Crystal & Space group & Case & Method & Remark & Result & measured \\
\hline
ScRuNiIn & F-43m & - & r²SCAN & without LO-TO splitting & ω_max(Γ) 241 cm⁻¹ & - \\
IrB4 & R-3m & - & GGA-PBEsol & - & C33 775.9 GPa; C44 147.2 GPa; ħω_p (directional average) 4.461 eV; ωp (basal plane) 4.362 eV; c-axis Drude plasma frequency 4.653 eV; product of resistivity and electron mean free path, averaged over directions 11.88 10⁻¹⁶ Ω m² & - \\
WO3 & P4/nmm & -3.6% biaxial strain in the (100) plane & AM05 & doubtful: the cell's symmetry or starting geometry may have kept it from a lower structure & average volume per atom 14 Å3/atom & unstrained WO3 (P4/nmm): volume = 13.83 Å³/atom (diffraction) \\
In6AlP7 & I-4m2 & - & r²SCAN & - & average volume per atom 25 Å3/atom & - \\
HfTi2Rh3Ni2B & Amm2 & - & GGA-PBEsol & - & near-Fermi-level density of states (DOS, window half-width ≈ 0.4 eV) 0.487 states/eV per atom; Voigt–Reuss–Hill shear modulus 107.4 GPa; aggregate Young's modulus Y (VRH) 277.8 GPa; max. Γ phonon freq. (computed cell) 538.5 cm⁻¹; mixing enthalpy with respect to P-62m Hf3Rh3Ni2B and P-62m Ti3Rh3Ni2B 14.93 meV atom⁻¹; Poisson's ratio (Hill) 0.294 & - \\
WC-type ZrTe & - & - & HISS & - & average volume per atom 24 Å3/atom & volume = 23.63 Å³/atom (diffraction) \\
Ni2AuZn3 & P4/mmm & - & OFR2 & - & calculated electronic band gap 0.0 eV & - \\
SrO4I2 & Ccce & - & r2SCAN+D3(BJ) & - & average volume per atom 19 Å3/atom & - \\
CsNaTiO3 & Cmcm & - & r2SCANh & - & calculated electronic band gap 4.9 eV & - \\
HfSiO4 & I4_1/amd & +2% biaxial (110) strain at constant perpendicular cell length & SevenNet-l3i5 (machine-learned potential) & - & strain energy 13.55 meV atom⁻¹; average in-plane stress (σxx + σyy)/2 (tensile > 0) 9.485 GPa & - \\
SrPdCd4 & P-6m2 & - & HSE & - & E_f -0.4 eV/atom & - \\
Y3Rh2Ag & P4/mmm & - & HSE & without LO-TO splitting & ω_max(Γ) 199 cm⁻¹ & - \\
La2PtNiB2N2 & P-4m2 & - & GGA-PBEsol & without LO-TO splitting & ω_max(Γ) 1022 cm⁻¹ & - \\
CoP & Pnma & - & r2SCAN+rVV10 & - & near-Fermi-level density of states (DOS, window half-width ≈ 0.2 eV) 0.488 states/eV per atom & - \\
SrAg2SiSTe3 & Cm & constrained to the BaAg2SiSTe3 lattice & MACE-MPA-0 (machine-learned potential) & without LO-TO splitting & ω_max(Γ) 437 cm⁻¹ & - \\
NiWTe & P3m1 & - & r2SCAN+rVV10 & - & bulk modulus B 124 GPa & - \\